First-principles data

compound, symmetry, experimental value, method, remark, result
Mo3MnB4, Pmm2, -, r²SCAN, -, maximum local moment m_max 2.64 μ_B; μ_0M_s 0.40 T; abs(P(EF)) 5 %; magnetic energy difference ΔE = E_other − EFM (lowest-energy other order) 9 meV per magnetic atom
trigonal Ba3FeNb2O9, P-3m1, -, r²SCAN, -, maximum local moment m_max 3.57 μ_B; magnetic energy difference ΔE = E_other − EFM (lowest-energy other order) 4 meV per magnetic atom
monoclinic Zr8Ge7OsO32, C2, -, r²SCAN, -, maximum local moment m_max 0.87 μ_B; μ_0M_s 0.00 T; magnetic energy difference ΔE = E_other − EFM (lowest-energy other order) -4 meV per magnetic atom
D019 Ni3In, -, -, GGA-PBEsol, the magnetic order is undecided, maximum local moment m_max 0.19 μ_B; μ_0M_s 0.12 T; abs(P(EF)) 64 %; magnetic energy difference ΔE = E_other − EFM (lowest-energy other order) 1 meV per magnetic atom
cubic Lu2MnS4, Fd-3m, -, r²SCAN, -, maximum local moment m_max 4.29 μ_B; μ_0M_s 0.00 T; magnetic energy difference ΔE = E_other − EFM (lowest-energy other order) -6 meV per magnetic atom
cubic Bi2Ru2O7 (bismuth ruthenate), Fd-3m, -, r²SCAN, -, maximum local moment m_max 0.97 μ_B; μ_0M_s 0.00 T; abs(P(EF)) 0.00 %; magnetic energy difference ΔE = E_other − EFM (lowest-energy other order) -79 meV per magnetic atom
hexagonal Sc10Ga3Te3, P-62m, -, r²SCAN, -, maximum local moment m_max 0.19 μ_B; μ_0M_s 0.00 T; abs(P(EF)) 0.00 %; magnetic energy difference ΔE = E_other − EFM (lowest-energy other order) -5 meV per magnetic atom
monoclinic GdB2O4(OH), P21, -, r²SCAN, -, maximum local moment m_max 6.86 μ_B; μ_0M_s 0.00 T; magnetic energy difference ΔE = E_other − EFM (lowest-energy other order) -1 meV per magnetic atom
orthorhombic LiLa4NiO8, Cmmm, -, r²SCAN, -, maximum local moment m_max 0.79 μ_B; μ_0M_s 0.00 T; magnetic energy difference ΔE = E_other − EFM (lowest-energy other order) -1 meV per magnetic atom
monoclinic Co8Ni3, C2/m, -, r²SCAN, -, maximum local moment m_max 2.01 μ_B; μ_0M_s 1.66 T; abs(P(EF)) 66 %; magnetic energy difference ΔE = E_other − EFM (lowest-energy other order) 68 meV per magnetic atom
monoclinic La5Si3, C2/m, -, r²SCAN, the magnetic order is undecided, maximum local moment m_max 0.07 μ_B; μ_0M_s 0.03 T; abs(P(EF)) 22 %; magnetic energy difference ΔE = E_other − EFM (lowest-energy other order) 1 meV per magnetic atom
monoclinic LiCu2F5, C2/c, -, r²SCAN, -, maximum local moment m_max 0.76 μ_B; μ_0M_s 0.00 T; magnetic energy difference ΔE = E_other − EFM (lowest-energy other order) -10 meV per magnetic atom
rhombohedral Mn4Fe3Al, R-3m, -, r²SCAN, -, maximum local moment m_max 3.45 μ_B; μ_0M_s 1.46 T; abs(P(EF)) 12 %; magnetic energy difference ΔE = E_other − EFM (lowest-energy other order) -82 meV per magnetic atom
trigonal Sr9In3O2, P-3m1, -, r²SCAN, -, maximum local moment m_max 0.18 μ_B; μ_0M_s 0.00 T; abs(P(EF)) 0.00 %; magnetic energy difference ΔE = E_other − EFM (lowest-energy other order) -7 meV per magnetic atom
β-sodium ferrite, -, "ordered moment = 4.2 μB (β, for Fe, 290 K); NaFeO2 (R-3m): saturation moment per atom = 1.25 μB (in a saturating field, pulsed-field magnetization to 25 T)", r2SCAN+U, -, maximum local moment m_max 3.70 μ_B; μ_0M_s 0.00 T; magnetic energy difference ΔE = E_other − EFM (lowest-energy other order) -282 meV per magnetic atom
tetragonal FeAl2O4 (iron aluminate), I41/amd, -, r2SCANh, -, maximum local moment m_max 3.29 μ_B; μ_0M_s 0.00 T; magnetic energy difference ΔE = E_other − EFM (lowest-energy other order) -19 meV per magnetic atom
triclinic Hg8Cd7NbTe8Se8, P1, -, r2SCAN+rVV10, the magnetic order is undecided, maximum local moment m_max 1.29 μ_B; μ_0M_s 0.03 T; abs(P(EF)) 47 %; magnetic energy difference ΔE = E_other − EFM (lowest-energy other order) -1 meV per magnetic atom
monoclinic La5Mo2O12, C2/m, -, r2SCAN+rVV10, the magnetic order is undecided, maximum local moment m_max 0.20 μ_B; μ_0M_s 0.04 T; magnetic energy difference ΔE = E_other − EFM (lowest-energy other order) 0.0 meV per magnetic atom
hexagonal LaVGe3, P63/mmc, -, r2SCAN+rVV10, -, maximum local moment m_max 1.53 μ_B; μ_0M_s 0.00 T; abs(P(EF)) 0.00 %; magnetic energy difference ΔE = E_other − EFM (lowest-energy other order) -129 meV per magnetic atom
L12 FeNi3, Pm-3m, "ordered moment = 2.97 μB (Cu3Au type (L1_2), for Fe, 298 K, neutron diffraction and magnetization), saturation magnetisation = 1.257 T (Cu3Au type, ordered, approximate)", r²SCAN, -, maximum local moment m_max 3.19 μ_B; μ_0M_s 1.43 T; abs(P(EF)) 57 %; magnetic energy difference ΔE = E_other − EFM (lowest-energy other order) 112 meV per magnetic atom
NdScSi, I4/mmm, -, r²SCAN, 4f moments left out, maximum local moment m_max 0.25 μ_B; μ_0M_s 0.16 T; abs(P(EF)) 44 %; magnetic energy difference ΔE = E_other − EFM (lowest-energy other order) 13 meV per magnetic atom
orthorhombic PrMgSn, Pnma, "ordered moment = 3.03 μB (polycrystal, for Pr, 2 K, neutron powder diffraction)", r²SCAN, 4f moments left out, maximum local moment m_max 0.26 μ_B; μ_0M_s 0.10 T; abs(P(EF)) 28 %; magnetic energy difference ΔE = E_other − EFM (lowest-energy other order) 13 meV per magnetic atom
monoclinic AgBe35O36, Cm, -, r²SCAN, the magnetic order is undecided, maximum local moment m_max 0.36 μ_B; μ_0M_s 0.02 T; magnetic energy difference ΔE = E_other − EFM (lowest-energy other order) 0.0 meV per magnetic atom
tetragonal TiPt2Cu, P4/mmm, -, r²SCAN, the magnetic order is undecided, maximum local moment m_max 0.48 μ_B; μ_0M_s 0.00 T; abs(P(EF)) 0.00 %; magnetic energy difference ΔE = E_other − EFM (lowest-energy other order) -1 meV per magnetic atom